First-principles data

| crystal | symmetry | system | observed | theory | remark | formation energy per atom [eV/atom] |
|---|---|---|---|---|---|---|
| Sr4HfZr3O12 | P4/m | - | - | DFT (PBE) | doubtful: it includes the strain energy of another functional's geometry | -3.32 |
| antimony(III) selenide | Pnma | - | formation enthalpy -127 kJ/mol (orthorhombic) | PBE+rVV10L | doubtful: it includes the strain energy of another functional's geometry | -0.26 |
| Pb4HfSnSb2O13 | Cm | - | - | SevenNet-l3i5 (machine-learned potential) | - | -1.72 |
| ZrSnSe4 | P2/m | two-dimensional crystal, 1 ML | - | DFT-LDA | doubtful: it includes the strain energy of another functional's geometry | -0.72 |
| NiTi2 | Fm-3m | - | NiTi2 (Fd-3m): formation enthalpy -83.68 kJ/mol (298 K) | AM05 | doubtful: it includes the strain energy of another functional's geometry | 0.11 |
| ilmenite-type magnesium metagermanate | R-3 | - | MgGeO3 (phase not stated): formation enthalpy -1208.3 kJ/mol (298 K) | DFT (PBEsol) | - | -2.23 |
| sodium tantalum oxide | R-3 | - | NaTaO3 (orthorhombic perovskite, Pnma): formation enthalpy -1378 kJ/mol, or -2.856 eV/atom (powder, 298 K, oxide melt solution calorimetry with thermochemical cycle) | MACE-MPA-0+D3(BJ) (machine-learned potential) | - | -2.83 |
| In2Ga3AlN6 | Cm | - | - | AM05 | - | -0.51 |
| titanium monoselenide | Pnma | - | TiSe (phase not stated): formation enthalpy -222 kJ/mol (298.15 K, provisional value, uncertainty 42 kJ/mol, phase homogeneity range uncertain, calorimetry) | DFT (PBEsol) | - | -1.21 |
| Li2Sr6SbAsO12 | R-3 | - | - | PBEsol+D3 | doubtful: it includes the strain energy of another functional's geometry | -2.61 |
| Ti3Co2NiSi2Ge | Pm | - | - | WC | doubtful: it includes the strain energy of another functional's geometry | -0.79 |
| Cu3Ni | Pm-3m | - | - | BLYP | doubtful: it includes the strain energy of another functional's geometry | 0.08 |